Simulation summary

NaSbS2 [R-3m]
functional: MACE-MPA-0 (machine-learned potential)
bulk elastic modulus: 41 GPa

Ti3SnO8 [C2/m]
functional: LDA
minimum first-shell distance around Sn: 2.028 Å
longest Sn bond length in the first coordination shell: 2.048 Å

MgZnO2 [R-3m], uniaxial strain ε = +1% along [1-100]
functional: PBE
mean atomic volume: 10.0 Å3/atom

Sr2SnRuO6 [C2/m]
functional: PBEsol
calculated density: 6.447 g cm⁻³
average nearest-neighbor distance: 2.091 Å
a-axis lattice constant: 9.712 Å
unit-cell parameter b: 5.599 Å
c: 5.702 Å
∠(a, c) of the conventional cell: 125.3 degrees

wurtzite ZnSe [P63mc], -0.75% biaxial strain in the (0001) plane
functional: PBEsol
mean atomic volume: 22.2 Å3/atom
experiment: unstrained ZnSe (P63mc): volume 22.39 Å³/atom (diffraction)

antimony sulfobromide (SbSBr) [Pnma]
functional: LDA
electron effective mass m*: 0.32 m0

CSiO4 [F-43m]
functional: MACE-MPA-0 (machine-learned potential)
bulk elastic modulus: 184 GPa

ScGaAlN3 [I4mm], -2% biaxial strain in the (001) plane
functional: PBE
calculated lowest direct band-gap energy E_dir: 0.768 eV

CuInSe2 [P-4m2]
functional: vdW-DF2
remark: without LO-TO splitting
highest-frequency Γ mode without LO–TO splitting: 179 1/cm
experiment: CuInSe2 (I-42d): highest zone-centre phonon 212 cm⁻¹ (unpolarised far-infrared reflectivity)

YGa2AlN4 [Pm]
functional: PBE
lowest ω_opt(Γ) (< 0 if imaginary): 118.9 1/cm

open-framework Si (Si24) [Cmcm]
functional: HSE06
calculated band-gap energy: 1.09 eV
experiment: band gap 1.3 eV (orthorhombic o-Si24 (CAS zeolite type), quasidirect, approximate)

GaSc2AlB2N6 [Cm], -1% uniaxial strain along [100]
functional: PET-MAD-S 1.6 (machine-learned potential)
strain energy: 0.564 meV/atom
stress along the uniaxial loading direction (positive for tension): -1.738 GPa

ZrW3TiC5 [R3m], -2.4% biaxial strain in the (0001) plane
functional: PBEsol
a-axis lattice constant: 3.039 Å
c: 38.95 Å
calculated density: 12.00 g cm⁻³
average nearest-neighbor distance: 2.160 Å
minimum first-shell distance around Zr: 2.258 Å
longest Zr bond length in the first coordination shell: 2.280 Å

zirconium diselenide (ZrSe2) [P4_2/nmc]
functional: PET-MAD-S 1.6 (machine-learned potential)
remark: without LO-TO splitting
highest-frequency Γ mode without LO–TO splitting: 247 1/cm

SrInAl2As [P3m1]
functional: PBEsol
heat of formation: -0.28 eV atom⁻¹

VOBr, sheet, on the lattice of TiOBr
functional: r2SCAN
electron affinity: 5.48 eV

Ti3MoN2 [Imm2], biaxial ε∥ = -3%, (100) plane
functional: MACE-MPA-0 (machine-learned potential)
strain energy: 22.60 meV/atom
mean biaxial stress (tension positive): -10.33 GPa

TaW6Mo [P2/m], +2% biaxial strain in the (001) plane
functional: EAM (force field)
strain energy: 19.75 meV/atom
mean biaxial stress (tension positive): 9.588 GPa

GeBi2Te4 [R-3m], under an applied pressure of 8 GPa
functional: HSE06
calculated lowest direct band-gap energy E_dir: 0.509 eV
experiment: GeBi2Te4 (trigonal, R-3m) at ambient pressure: band gap 0.19 eV

platinum dibismuthide (PtBi2) [I4/mmm], biaxial ε∥ = +1%, (001) plane
functional: PBE+D3(BJ)
mean atomic volume: 24.4 Å3/atom
experiment: unstrained PtBi2 (Pa-3): volume 25.08 Å³/atom (diffraction)

C15 ZrV2 [Fd-3m]
functional: optB86b-vdW
electronic DOS in a window of about ±0.2 eV centered on the Fermi energy: 1.843 states/eV per atom

GaInAsSb [Pmm2], +6.75% shear strain between [100] and [010]
functional: PBE
strain energy: 7.523 meV/atom
τ_shear: 1.211 GPa

Al6N3P2As [P3m1], keeping the Ga6N3P2As lattice
functional: PBEsol
calculated band-gap energy: 0.00 eV

delta-AuSn [P6_3/mmc]
functional: r2SCAN
heat of formation: -0.15 eV atom⁻¹
experiment: formation enthalpy -30.5 kJ/mol (hexagonal, 298 K)

zinc-blende ZnTe
functional: MACE-MPA-0 (machine-learned potential)
Voigt–Reuss–Hill shear modulus: 20.50 GPa
VRH Young's modulus: 53.57 GPa
single-crystal elastic constant C11: 62.66 GPa
single-crystal elastic constant C12: 37.95 GPa
single-crystal elastic constant C44: 28.78 GPa
experiment: shear modulus 23.4 GPa, Young's modulus 61 GPa (literature aggregate value), C11 72.2 GPa (cubic), C12 40.8 GPa (zincblende, 298 K), C44 31.2 GPa (cubic)

Ti2WGe6 [C222], biaxial ε∥ = +3%, (001) plane
functional: r2SCAN+rVV10
electronic DOS in a window of about ±0.2 eV centered on the Fermi energy: 0.298 states/eV per atom

titanium orthosilicate (TiSiO4) [Cmmm]
functional: rigid-ion Morse (force field)
bulk elastic modulus: 268 GPa

Zr3N [R-3c]
functional: PBEsol
total DOS at the Fermi energy: 0.825 states/eV per atom
Voigt–Reuss–Hill shear modulus: 69.21 GPa
VRH Young's modulus: 178.6 GPa
single-crystal elastic constant C11: 231.8 GPa
single-crystal elastic constant C12: 95.95 GPa
single-crystal elastic constant C13: 96.80 GPa

ScSbSe2Te [R3m]
functional: PBE+D3(BJ)
remark: doubtful
electronic DOS in a window of about ±0.2 eV centered on the Fermi energy: 0.113 states/eV per atom

HfW2NbO8 [P2/m]
functional: PBEsol
electronic DOS in a window of about ±0.4 eV centered on the Fermi energy: 0.447 states/eV per atom

Au2Ga2Se3Te [P3m1]
functional: LDA
mean atomic volume: 25.7 Å3/atom

tin selenide (SnSe) [F-43m]
functional: RPBE
remark: doubtful: so small a gap may close between the k-points
calculated band-gap energy: 0.09 eV
experiment: SnSe (orthorhombic (GeS-type, Pnma)): band gap 0.99 eV (single crystal, 20 K, x-polarised optical absorption)